Computed values

Task: estimate the r2SCAN+U+rVV10 result for SrLaMnO4 in I4mm (remark: the magnetic order is undecided).
Answer: maximum local moment m_max 3.36 μB, μ0M 0.50 T, absolute spin polarisation at the Fermi level 100 % and energy change from FM to the most stable non-FM ordering 2 meV per magnetic atom
As measured, SrLaMnO4 (K2NiF4 type, I4/mmm) has an ordered moment of 3.3 μB (for Mn, neutron diffraction).

Task: estimate the r2SCAN result for CoPd in P-6m2.
Answer: maximum local moment m_max 2.16 μB, μ0M 1.02 T, absolute spin polarisation at the Fermi level 73 % and energy change from FM to the most stable non-FM ordering 102 meV per magnetic atom
Measurements on Co0.5Pd0.5 (alloy, Fm-3m) find an ordered moment of 1.97 μB (for Co, magnetic diffuse neutron scattering). Measurements on CoPd (Fm-3m) find a saturation moment per atom of 1.16 μB (extrapolated to 0 K and infinite field, magnetic induction).

Q: What does r2SCAN+U give for Ca4Mn3SnO12 in P21/m (remark: the magnetic order is undecided)?
A: The maximum local moment m_max is 2.64 μB, the μ0M is 0.32 T and the energy change from FM to the most stable non-FM ordering is -4.2 meV per magnetic atom.

Task: estimate the r2SCAN result for Cu2NiSn3S8 in R-3m.
Answer: maximum local moment m_max 1.41 μB, μ0M 0.00 T and energy change from FM to the most stable non-FM ordering -26 meV per magnetic atom

Q: What does r2SCAN give for Mn3ScCr2O9 in P6_3cm?
A: The maximum local moment m_max is 3.07 μB, the μ0M is 0.75 T and the energy change from FM to the most stable non-FM ordering is -87 meV per magnetic atom.

Task: estimate the r2SCAN result for Mn2FeTaO6 in R3.
Answer: maximum local moment m_max 4.08 μB, μ0M 0.00 T and energy change from FM to the most stable non-FM ordering -134 meV per magnetic atom

Q: What does r2SCAN give for Zn2MnO3 in Cmc21?
A: The maximum local moment m_max is 3.96 μB, the μ0M is 0.00 T and the energy change from FM to the most stable non-FM ordering is -51 meV per magnetic atom.

Task: estimate the r2SCAN+U result for Fe2V2O5F3 in Pm (remark: the magnetic order is undecided).
Answer: maximum local moment m_max 3.93 μB, μ0M 0.63 T and energy change from FM to the most stable non-FM ordering -90.5 meV per magnetic atom